Computed values

Experimentally, AlAs (F-43m) has an electron affinity of 3.5 eV (approximate value). At the PBE0@PBE level, the (110) surface of zinc-blende AlAs (space group F-43m) (12.1 Å film) shows an E<sub>vac</sub> − E<sub>CBM</sub> of 3.77 eV.
At the N12 level, the (100) surface plane of tetragonal Ga<sub>4</sub>GeSb<sub>2</sub>Te (space group #121) (15.1 Å thick film) shows an E<sub>vac</sub> − E<sub>CBM</sub> of 3.61 eV.
At the r2SCAN meta-GGA level, the (010) surface plane of monoclinic Cd<sub>4</sub>SeTe<sub>4</sub>Zn (space group #8) (4.5 Å thick film) shows an E<sub>vac</sub> − E<sub>CBM</sub> of 3.26 eV.
When ZrSe2 (P-3m1) is measured, the electron affinity is 5.02 eV ((001) face, photoemission threshold minus known band gap). According to TASK, a sheet of ZrSe2 (space group P63mc) (3 layers) (remark: doubtful) has an E<sub>vac</sub> − E<sub>CBM</sub> of 4.88 eV.